First-principles data

GW (G0W0 from PBE) run on ScLuO3 (P3m1), at 10 GPa (remark: doubtful: the result may have an error that comes from the set-up or the analysis) finished: computed Eg^dir = 4.433 eV
HSEsol run on Hf3SnS8, sheet, on the lattice of SnPt3S8 finished: computed Eg^dir = 0.837 eV
optB88-vdW run on ordered Zr0.75Ti0.25O2 (Amm2, orthorhombic), under uniaxial strain of -0.5% in the [100] direction finished: computed Eg^dir = 2.807 eV
HSE06@PBE run on Ga2MgS2Se2 (C2, monoclinic), under biaxial strain of +1.5% in the (001) plane finished: computed Eg^dir = 3.189 eV
HSE06@PBE run on K6ZnSe4 (P63mc), at 1.5 GPa finished: computed Eg^dir = 2.619 eV
DFT (PBEsol) run on BiTlTe2 (R-3m, rhombohedral) finished: computed Eg^dir = 0.412 eV
optB88-vdW run on Si7Ge4Sn3 (Cm, monoclinic) finished: computed Eg^dir = 0.411 eV
HSE06@PBE run on GaAl2In3P3As3 (Cm, monoclinic) finished: computed Eg^dir = 1.759 eV
HSE06@PBE run on GaAlN2 (P3m1) finished: computed Eg^dir = 4.207 eV
HSE06@PBE run on MgS (P6_3mc, hexagonal) finished: computed Eg^dir = 4.492 eV
hybrid DFT (HSE06) run on NbKO3 (Pm-3m, cubic), under biaxial strain of +1% in the (001) plane finished: computed Eg^dir = 3.399 eV
hybrid DFT (HSE06) run on BiAuSbCl (R3m, rhombohedral), at p = 1 GPa finished: computed Eg^dir = 1.519 eV
hybrid DFT (HSE06) run on Ga2CS (P3m1, trigonal) finished: computed Eg^dir = 2.496 eV
B3LYP run on Zn3As2 (Ia-3, cubic) (remark: doubtful: the step to a band edge, which was taken from another method's bands, may not hold here) finished: computed Eg^dir = 1.308 eV; vs experiment: Zn3As2 (I41/acd): band gap = 1.0 eV
DFT (PBE) run on ordered In0.5Ga0.5N (Cm, monoclinic), under uniaxial strain of -0.5% in the [010] direction finished: computed Eg^dir = 0.348 eV; vs experiment: In0.5Ga0.5N (alloy, wurtzite, P63mc): band gap = 1.75 eV (film, 295 K, optical absorption)
HSE06@PBE run on Y2CdZrO6 (P21/c), +3% uniaxial strain along [100], other dimensions held finished: computed Eg^dir = 3.236 eV
PBE0 run on Cs6OBr4 (R-3c, rhombohedral), -2.25% biaxial (10-10) strain at constant perpendicular cell length finished: computed Eg^dir = 3.896 eV
PBEsol0 run on C-type Lu2Si2O7 finished: computed Eg^dir = 7.040 eV; vs experiment: optical gap = 7.15 eV (10 K, exciton peak in synchrotron VUV luminescence excitation)
DFT (r2SCAN) run on 2H-SnS2 (P-3m1, trigonal) finished: computed Eg^dir = 2.185 eV; vs experiment: smallest direct gap = 2.88 eV (optical measurement)
DFT (PBE) run on NbInSr2O6 (P4/mmm, tetragonal) finished: computed Eg^dir = 1.733 eV
DFT (PBE) run on ordered MoSe0.5Te1.5 (P3m1, trigonal), +1.5% biaxial (0001) strain at constant perpendicular cell length finished: computed Eg^dir = 0.783 eV
DFT (PBEsol) run on Ca2ZnN2 (I4/mmm), -1.2% uniaxial strain along [110] finished: computed Eg^dir = 0.940 eV; vs experiment: unstrained Ca2ZnN2 (crystalline Ca2ZnN2, I4/mmm): smallest direct gap = 1.9 eV (powder)
PBE0@PBE run on defect chalcopyrite Ga2HgSe4, under biaxial strain of +2% in the (001) plane finished: computed Eg^dir = 2.388 eV; vs experiment: unstrained Ga2HgSe4 (thiogallate, I-4): smallest direct gap = 1.95 eV (300 K, optical)
r2SCAN+D3(BJ)-ATM run on TiCaO3 (P4mm, tetragonal) finished: computed Eg^dir = 3.287 eV; vs experiment: TiCaO3 (orthorhombic perovskite, Pnma): smallest direct gap = 3.5 eV (Gamma-Gamma, approximate)